Simulation summary

We ran GAM on ZnAgCuGeS₄ in I4̄, No. 82 (remark: without LO-TO splitting) and found that its top optical phonon is 344 cm-1. We ran LDA on YLaO₃ in P3̄m1, No. 164 (+1% [0001] uniaxial strain) and found that its calculated smallest direct gap is 3.894 eV. We ran HSE06 on Li2CdSnSe4 in I-42m and found that its volume is 26 Å³/atom. Experimentally, Li2CdSnSe4 (Pna21) has a volume of 25.80 Å³/atom (293 K, diffraction). We ran r2SCAN-L on SnCdMgS₃ in P3m1, No. 156 (+0.5% (112̄0) biaxial strain) and found that its calculated smallest direct gap is 1.518 eV. We ran PBEsol on Al₃YO₆ in R3, No. 146 (+1.5% [0001] uniaxial strain) and found that its energy relative to the unstrained cell is 1.830 meV/atom and its uniaxial stress, positive in tension is 4.068 GPa. We ran r²SCAN on Zr₂CB in P4mm, No. 99 and found that its volume is 14 Å³/atom. When SrPdPt2O6 in Cmmm (+3% biaxial strain in the (100) plane) is calculated with r²SCAN (remark: without LO-TO splitting), the top optical phonon is 669 cm-1. When Bi2GeS in I-42d is calculated with HSE06, the calculated band gap is 0.0 eV. We ran Tersoff (force field) on GeSi₂ in I4₁/amd, No. 141 (-2% [100] uniaxial strain) and found that its energy relative to the unstrained cell is 3.732 meV/atom and its uniaxial stress, positive in tension is -2.832 GPa. When FeSr₂O₂F₂ in I4/mmm, No. 139 (-3.6% [110] uniaxial strain) is calculated with r²SCAN, the net moment is 0.5 μB/atom. When Ga₂SrP₂ in P6₃/mmc, No. 194 is calculated with MS2 (remark: doubtful: it includes the strain energy of another functional's geometry), the energy of formation is -0.7 eV/atom. When Sr₄SbBr₅ in C2/m, No. 12 is calculated with r²SCAN, the lattice constant a is 19.62 Å, the lattice constant b is 4.649 Å, the lattice constant c is 8.943 Å, the density is 3.742 g/cm³, the mean distance to the nearest neighbour is 3.126 Å and the β of the conventional cell is 108.5 °. We ran PBEsol on AlNiZnHf in P6₃mc, No. 186 and found that its volume is 15 Å³/atom. When LiO₈ in Cm, No. 8 is calculated with rev-vdW-DF2, the volume is 11 Å³/atom. When InAlGa₂As₃Sb in Cm, No. 8 (+1% (100) biaxial strain) is calculated with r²SCAN, the lattice constant a is 8.333 Å, the lattice constant b is 8.428 Å, the lattice constant c is 7.270 Å, the density is 5.013 g/cm³, the mean distance to the nearest neighbour is 2.519 Å and the shortest distance from Al to its first shell of neighbours is 2.476 Å. When Cr₂MnTe₄ in P1̄, No. 2 is calculated with PBEsol+DMFT, the largest lasting moment of a d shell in the paramagnet is 4.456 μB and the largest instantaneous moment of a d shell is 4.524 μB.